Simulation summary

Sn (P4_32_12); HSE06 hybrid DFT; density ρ 6.424 g/cm3 [experiment: Sn (white, I41/amd): density = 7.298 g/cm³ (293 K)]
Hf4Ta4Te3Se (I4mm); r2SCAN+D3(BJ); density ρ 11.83 g/cm3; mean NN distance 2.838 Å; lattice parameter along the a axis 5.035 Å; cell parameter along the c axis 21.03 Å; mean interatomic distance between selenium and its 5 nearest neighbouring atoms 2.735 Å; mean interatomic distance between tellurium and its 5 nearest neighbouring atoms 2.925 Å
Sn2TiTe2Se4 (C2/m); rev-vdW-DF2; density ρ 5.900 g/cm3; mean NN distance 2.669 Å; lattice parameter along the a axis 6.982 Å; unit-cell parameter b 11.71 Å; cell parameter along the c axis 5.900 Å; angle β between the conventional lattice vectors a and c 91.67 deg
Cs4IrSO3 (Cm); GGA-PBEsol; density ρ 5.312 g/cm3; mean NN distance 2.377 Å; lattice parameter along the a axis 12.44 Å; unit-cell parameter b 5.555 Å; cell parameter along the c axis 8.255 Å; angle β between the conventional lattice vectors a and c 118.3 deg
BaSrAg4Sn2S4Se4 (P2); HSE06 hybrid DFT; density ρ 5.245 g/cm3; mean NN distance 2.566 Å; lattice parameter along the a axis 7.016 Å; unit-cell parameter b 7.378 Å; cell parameter along the c axis 8.183 Å; angle β between the conventional lattice vectors a and c 90.06 deg
Ti2CoIrRh2 (P2/c); GGA-PBEsol; density ρ 11.31 g/cm3; mean NN distance 2.583 Å; lattice parameter along the a axis 5.327 Å; unit-cell parameter b 7.612 Å; cell parameter along the c axis 8.297 Å; angle β between the conventional lattice vectors a and c 105.2 deg
Sr4IrRuO8 (Cmmm); r2SCAN meta-GGA; density ρ 6.640 g/cm3; mean NN distance 2.112 Å; lattice parameter along the a axis 5.520 Å; unit-cell parameter b 12.66 Å; cell parameter along the c axis 5.522 Å; mean interatomic distance between ruthenium and its 6 nearest neighbouring atoms 1.967 Å
Ag2In2TeS3 (C2); r2SCAN meta-GGA; density ρ 5.208 g/cm3; mean NN distance 2.544 Å; lattice parameter along the a axis 13.08 Å; unit-cell parameter b 5.976 Å; cell parameter along the c axis 6.110 Å; angle β between the conventional lattice vectors a and c 116.7 deg
Sr4Pd3Au5Sn2Ge6 (Fmm2); r2SCAN meta-GGA; density ρ 8.918 g/cm3; mean NN distance 2.730 Å; lattice parameter along the a axis 8.966 Å; unit-cell parameter b 8.977 Å; cell parameter along the c axis 21.54 Å; mean interatomic distance between palladium and its 4 nearest neighbouring atoms 2.588 Å
LaAl2Sn2 (Fmmm); GGA-PBEsol; density ρ 5.854 g/cm3; mean NN distance 2.919 Å; mean interatomic distance between tin and its 5 nearest neighbouring atoms 2.868 Å
Y3Sc2SiTe5 (C2/m); r2SCAN meta-GGA; density ρ 5.205 g/cm3; mean NN distance 2.904 Å; lattice parameter along the a axis 13.54 Å; unit-cell parameter b 5.997 Å; cell parameter along the c axis 8.492 Å; angle β between the conventional lattice vectors a and c 108.8 deg
Co3NiMn4 (Im-3m); r2SCAN meta-GGA; density ρ 8.052 g/cm3; mean NN distance 2.480 Å; lattice parameter along the a axis 5.726 Å; mean interatomic distance between nickel and its 8 nearest neighbouring atoms 2.480 Å; mean interatomic distance between cobalt and its 8 nearest neighbouring atoms 2.480 Å
BaSr3Cu4O6 (P1); HSE06 hybrid DFT; density ρ 4.627 g/cm3; mean NN distance 1.971 Å; lattice parameter along the a axis 6.798 Å; unit-cell parameter b 6.807 Å; cell parameter along the c axis 6.760 Å; mean interatomic distance between barium and its 3 nearest neighbouring atoms 2.543 Å
Rh3Ni2Pt2 (Cmcm); GGA-PBEsol; density ρ 14.69 g/cm3; mean NN distance 2.636 Å; lattice parameter along the a axis 3.768 Å; unit-cell parameter b 26.38 Å; cell parameter along the c axis 3.713 Å; mean interatomic distance between nickel and its 12 nearest neighbouring atoms 2.652 Å
Y3Lu3Ru4Ni2 (I4/mmm); r2SCAN meta-GGA; density ρ 9.726 g/cm3; mean NN distance 2.873 Å; lattice parameter along the a axis 4.758 Å; cell parameter along the c axis 19.81 Å; mean interatomic distance between yttrium and its 8 nearest neighbouring atoms 2.896 Å; mean interatomic distance between lutetium and its 8 nearest neighbouring atoms 2.896 Å
Sc2HfTiIr3 (Cm); r2SCAN meta-GGA; density ρ 11.59 g/cm3; mean NN distance 2.720 Å; mean interatomic distance between hafnium and its 7 nearest neighbouring atoms 2.727 Å; mean interatomic distance between titanium and its 7 nearest neighbouring atoms 2.717 Å
BaPb3Mg2F12 (Amm2); HSE06 hybrid DFT; density ρ 6.747 g/cm3; mean NN distance 2.197 Å; lattice parameter along the a axis 5.574 Å; unit-cell parameter b 5.572 Å; cell parameter along the c axis 16.41 Å; mean interatomic distance between barium and its 12 nearest neighbouring atoms 2.811 Å
Sc2Al4As5Se (C2); GGA-PBEsol; density ρ 4.745 g/cm3; mean NN distance 2.614 Å; lattice parameter along the a axis 6.571 Å; unit-cell parameter b 11.29 Å; cell parameter along the c axis 6.573 Å; angle β between the conventional lattice vectors a and c 110.8 deg
Hg2Zn3SeS2Te2 (Cm); HSE06 hybrid DFT; density ρ 6.285 g/cm3; mean NN distance 2.470 Å; lattice parameter along the a axis 13.95 Å; unit-cell parameter b 4.203 Å; cell parameter along the c axis 10.35 Å; angle β between the conventional lattice vectors a and c 119.9 deg
SrIn (C2/m); r2SCAN meta-GGA; density ρ 4.594 g/cm3; mean NN distance 3.193 Å; mean interatomic distance between indium and its 3 nearest neighbouring atoms 3.104 Å
SrMgGa (Pnma); r2SCAN meta-GGA; density ρ 3.696 g/cm3; mean NN distance 3.026 Å; lattice parameter along the a axis 7.972 Å; unit-cell parameter b 4.779 Å; cell parameter along the c axis 8.568 Å; mean interatomic distance between gallium and its 9 nearest neighbouring atoms 3.179 Å
BaSnS3 (Pnma); GGA-PBEsol; density ρ 4.666 g/cm3; mean NN distance 2.642 Å; lattice parameter along the a axis 6.497 Å; unit-cell parameter b 6.886 Å; cell parameter along the c axis 11.21 Å; mean interatomic distance between tin and its 3 nearest neighbouring atoms 2.530 Å [experiment: a = 8.53, b = 3.93, c = 14.52 Å (on the paper's own axes); BaSnS3 (monoclinic): density = 4.14 g/cm³ (experimental)]
Hf4V4SiGe3 (Amm2); r2SCAN meta-GGA; density ρ 9.908 g/cm3; mean NN distance 2.623 Å; lattice parameter along the a axis 5.220 Å; unit-cell parameter b 5.221 Å; cell parameter along the c axis 14.31 Å; mean interatomic distance between germanium and its 9 nearest neighbouring atoms 2.673 Å
CsAgRuBr5Cl (P1); GGA-PBEsol; density ρ 4.109 g/cm3; mean NN distance 2.556 Å; lattice parameter along the a axis 6.727 Å; unit-cell parameter b 6.767 Å; cell parameter along the c axis 7.879 Å; nearest-neighbor distance averaged over Cl atoms 2.322 Å